First-principles data

At the r2SCAN+D3(BJ) level, monoclinic TaPt₂Se₃Te₃ in Cm, No. 8 shows an atomic volume of 24.8 Å3/atom.

At the PET-OMat-S (machine-learned potential) level, hexagonal Ba₅Ga₅Sn in P6̄m2, No. 187 (+1.2% biaxial strain in the (0001) plane) shows an atomic volume of 32.6 Å3/atom.

According to rev-vdW-DF2, monoclinic Ti₂SnPtTe₈ in P2/m, No. 10 has an atomic volume of 28.4 Å3/atom.

According to DFT-PBEsol, trigonal Sr₃Al₃Si₂VO₁₄ in P321, No. 150 has an atomic volume of 12.3 Å3/atom.

According to DFT-r2SCAN, rhombohedral Al₅N₂PAs₂ in R3m, No. 160 has an atomic volume of 17.0 Å3/atom.

At the PET-MAD-S 1.6 (machine-learned potential) level, tetragonal Pd₄Ag₂ZnGa in P4/mmm, No. 123 shows an atomic volume of 15.1 Å3/atom.

At the DFT-PBEsol level, trigonal HfNbCGe in P3̄m1, No. 164 (-2.4% biaxial strain in the (11-20) plane) shows an atomic volume of 14.4 Å3/atom.

In experiments on C3H6N8 (P-1), the volume is 8.57 Å³/atom (150 K, diffraction). According to r2SCAN+D4, C3H6N8 in P-1 has an atomic volume of 8.4 Å3/atom.

According to DFT-r2SCAN, monoclinic Fr₄NaAg₃S₄ in C2/m, No. 12 (at 4 GPa) has an atomic volume of 30.2 Å3/atom.

At the BEEF-vdW level, cubic MgHg₃Te₄ in P4̄3m, No. 215 shows an atomic volume of 37.5 Å3/atom.

At the TM level, hexagonal Mg₃S₂Se in P6₃mc, No. 186 (at 2 GPa) shows an atomic volume of 22.7 Å3/atom.

Measurements on AgC2N3 (Pnma) find a volume of 14.53 Å³/atom (diffraction). At the DFT-HSE06 level, AgC2N3 in Pnma (remark: doubtful: it relaxed to a cell whose proportions differ from the given one's by over 8%) shows an atomic volume of 18.1 Å3/atom.

According to DFT-HSE06, orthorhombic CsRb₃P₂F₁₀ in Pmm2, No. 25 has an atomic volume of 20.3 Å3/atom.

At the DFT-PBEsol level, Ni3Se in Cmcm shows an atomic volume of 11.9 Å3/atom.

Experiment gives Cu2NiSn (Fm-3m) a volume of 13.26 Å³/atom (diffraction). According to optB88-vdW, tetragonal Cu₂NiSn in P4/mmm, No. 123 has an atomic volume of 14.1 Å3/atom.

According to GAM, tetragonal Sn₂Ge₂SSe₃ in I4/mmm, No. 139 has an atomic volume of 27.0 Å3/atom.

According to DFT-PBEsol, trigonal TiRu₂MoN₄ in P3m1, No. 156 has an atomic volume of 9.8 Å3/atom.

At the CHGNet 0.3.0 (machine-learned potential) level, hexagonal Au₂InGa₂ in P6₃/mmc, No. 194 (+1% uniaxial strain along [0001]) shows an atomic volume of 21.1 Å3/atom.

According to Stillinger-Weber (force field), tetragonal Hg₂Zn₅S₇ in I4̄m2, No. 119 (-1% biaxial strain in the (001) plane) has an atomic volume of 21.1 Å3/atom.

At the DFT-r2SCAN level, BeP2 in P21/c (+0.5% biaxial strain in the (010) plane) shows an atomic volume of 16.4 Å3/atom.

At the DFT-PBEsol level, In3AsSb2 in P-3m1 (P-3m1 order with 17% unlike pairs) shows an atomic volume of 25.8 Å3/atom.

At the DFT-r2SCAN level, tetragonal Pd₅SnPb in P4/mmm, No. 123 (+0.5% uniaxial strain along [001]) shows an atomic volume of 17.9 Å3/atom.

At the MS-B86bl level, D022-MgAl3 in I4/mmm shows an atomic volume of 17.9 Å3/atom.

According to DFT-r2SCAN, tetragonal Mn₂Ga₃ in P4/m, No. 83 (spins ferromagnetic) (remark: doubtful) has an atomic volume of 14.3 Å3/atom.

According to MACE-MPA-0 (machine-learned potential), Ti4AgAl5 in P4/mmm has an atomic volume of 16.1 Å3/atom.

At the DFT-r2SCAN level, trigonal Ni₂Cu₇ in P3̄1m, No. 162 shows an atomic volume of 11.2 Å3/atom.

At the CHGNet 0.3.0 (machine-learned potential) level, orthorhombic Ba₂HfZrF₁₂ in C222, No. 21 (+1% biaxial strain in the (100) plane) shows an atomic volume of 15.8 Å3/atom.

At the PET-MAD-S 1.6 (machine-learned potential) level, Y6Ir3CoNi2Zn3 in Imm2 (-0.75% uniaxial strain along [001]) shows an atomic volume of 19.1 Å3/atom.

Experimentally, NaNbO3 (Pm-3m) at ambient pressure has a volume of 12.24 Å³/atom (diffraction). According to SCAN0, cubic sodium niobate (NaNbO₃) in Pm3̄m, No. 221 (at 4 GPa) has an atomic volume of 11.8 Å3/atom.

According to DFT-PBEsol, tetragonal Hf₅Mn₄Cu in P4/mmm, No. 123 (-1.2% uniaxial strain along [110]) has an atomic volume of 15.4 Å3/atom.

At the DFT-PBEsol level, trigonal Sr₃PbTi₂O₉ in P3̄m1, No. 164 shows an atomic volume of 12.8 Å3/atom.

At the DFT-r2SCAN level, rhombohedral Y₂CoWO₆ in R3̄, No. 148 (spins alternating (10-11) planes) (remark: doubtful: the cells may differ in a second way, such as a distortion that only some of them made, so their differences needn't come from the stated change) shows an atomic volume of 11.8 Å3/atom.